Q: What does r²SCAN+D3(BJ)-ATM give for monoclinic bismuth indium selenide (BiInSe₃) (No. 11)?
A: The average volume per atom is 28.2 A^3/atom.

Task: estimate the MEAM (force field) result for L12 AlPt₃ ((110) in-plane biaxial strain of -1.6%).
Answer: average volume per atom 14.3 A^3/atom

Task: estimate the r2SCAN meta-GGA result for Ba4SbTe2I (I4/mmm).
Answer: average volume per atom 44.7 A^3/atom

Task: estimate the r2SCAN meta-GGA result for monoclinic ScY₅Se₃S₃ (No. 8).
Answer: average volume per atom 22.2 A^3/atom

Q: What does DFT-LDA give for monoclinic Hg₂Ge₂Sb₃As (No. 5)?
A: The average volume per atom is 29.3 A^3/atom.

Task: estimate the DFT (PBEsol) result for SrAg2PbCl6 (R-3) (-0.75% uniaxial strain along [1-100]).
Answer: average volume per atom 28.2 A^3/atom

Task: estimate the r2SCAN meta-GGA result for orthorhombic MoWSiN (No. 25).
Answer: average volume per atom 12.8 A^3/atom

Task: estimate the PET-OMAD-S (machine-learned potential) result for hexagonal Ga₃N₂As (No. 186).
Answer: average volume per atom 14.6 A^3/atom

Q: What does MS2 give for cubic Ca-Mg-Ag-Ga compound CaMgAgGa (No. 216)?
A: The average volume per atom is 21.1 A^3/atom.

Q: What does r²SCAN-L give for cubic barium radium fluoride (BaRa₃F₈) (No. 221)?
A: The average volume per atom is 21.1 A^3/atom.

Q: What does DFT (PBEsol) give for monoclinic Zn₃CdSe₂STe (No. 8)?
A: The average volume per atom is 24.2 A^3/atom.

Q: What does DFT-LDA give for tetragonal hafnium titanium niobium carbide (HfTiNbC₃) (No. 107)?
A: The average volume per atom is 11.0 A^3/atom.

Q: What does r²SCAN+rVV10 give for trigonal Sc₂GeSb₂Te₇ (No. 164)?
A: The average volume per atom is 30.8 A^3/atom.

Q: What does DFT (PBEsol) give for tetragonal Sn₃S₂Se (No. 123)?
A: The average volume per atom is 24.5 A^3/atom.

Q: What does DFT-LDA give for Lu2Zr2S7 (Fd-3m)?
A: The average volume per atom is 21.8 A^3/atom.

Measurements on ZrNiSn (F-43m) find a volume of 19.04 Å³/atom (diffraction).
Q: What does MACE-MPA-0 (machine-learned potential) give for hexagonal Zr-Ni-Sn compound ZrNiSn (No. 186)?
A: The average volume per atom is 18.6 A^3/atom.

Task: estimate the DFT (PBEsol) result for tetragonal ZrRb₂Cl₄Br₂ (No. 139).
Answer: average volume per atom 30.4 A^3/atom

Q: What does r2SCAN meta-GGA give for In2Al3N5 (R3m) (+2% biaxial strain in the (0001) plane)?
A: The average volume per atom is 12.8 A^3/atom.

Task: estimate the r2SCAN meta-GGA result for monoclinic Pd-Pt-Pb compound Pd₃PtPb₄ (No. 6).
Answer: average volume per atom 21.4 A^3/atom

Task: estimate the DFT-LDA result for tetragonal Ca-Mg-Hg compound CaMg₂Hg₂ (No. 139).
Answer: average volume per atom 22.7 A^3/atom

Q: What does PBE0 give for rhombohedral Al₅P₂As₂Sb (No. 160) (6 GPa)?
A: The average volume per atom is 21.5 A^3/atom.

Q: What does BEEF-vdW give for In6As5N (P31m) (+1% biaxial strain in the (10-10) plane)?
A: The average volume per atom is 27.7 A^3/atom.

Task: estimate the HSE06 hybrid DFT result for tetragonal CaGeN (No. 129) (+3% [001] uniaxial strain).
Answer: average volume per atom 16.1 A^3/atom

Q: What does DFT-LDA give for tetragonal ScSr₂O₃H (No. 107)?
A: The average volume per atom is 14.3 A^3/atom.

Task: estimate the r2SCAN meta-GGA result for tetragonal Rh-Pt-Au compound RhPt₄Au₄ (No. 139).
Answer: average volume per atom 16.1 A^3/atom

Task: estimate the r2SCAN meta-GGA result for VFe2Al (Fm-3m).
Answer: average volume per atom 11.3 A^3/atom

Q: What does HSE06 hybrid DFT give for tetragonal palladium selenide (Pd₄Se) (No. 114) ((001) in-plane biaxial strain of -3%)?
A: The average volume per atom is 15.4 A^3/atom.

Task: estimate the r²SCAN+rVV10 result for rhombohedral Mn-Co-Zn compound Mn₃Co₄Zn (No. 166).
Answer: average volume per atom 11.5 A^3/atom

Task: estimate the HSE06 hybrid DFT result for tetragonal TiHfGe₂Te₂ (No. 99).
Answer: average volume per atom 20.1 A^3/atom

Q: What does HSE06 hybrid DFT give for Nb2WCN2 (Amm2)?
A: The average volume per atom is 10.6 A^3/atom.

Task: estimate the DFT (PBEsol) result for orthorhombic lead mercury telluride (Pb₃HgTe₄) (No. 65).
Answer: average volume per atom 31.8 A^3/atom

In the lab, unstrained HgS (F-43m) shows a volume of 25.05 Å³/atom (diffraction).
Q: What does Stillinger-Weber (force field) give for β-HgS (No. 216) ((001) in-plane biaxial strain of +1%)?
A: The average volume per atom is 25.3 A^3/atom.